Within PET-OMat-S (machine-learned potential), ordered InTe0.5S0.5 [Ima2] (+4.5% shear strain between [100] and [010]) is found to have an energy relative to the unstrained cell of 0.886 meV/atom and a shear stress of 0.359 GPa.
Within Stillinger-Weber (force field), Hg7S6Se [R3m] is found to have a lowest optical phonon at the zone centre (negative if imaginary) of 22.19 cm⁻¹.
In the lab, unstrained MnPS3 (monoclinic layered, antiferromagnetic, C2/m) shows an ordered moment of 4.43 μB (for Mn, neutron powder diffraction). manganese thiophosphate [C2/m] (-1.6% biaxial strain in the (001) plane) was studied in DFT (LDA), where its largest spin moment on one atom equals 4.110 μB.
As measured, AlN (P63mc) has a volume of 10.43 Å³/atom (diffraction). Within SevenNet-0 (machine-learned potential), wurtzite AlN [P63mc] is found to have a volume of 11 Å³ per atom.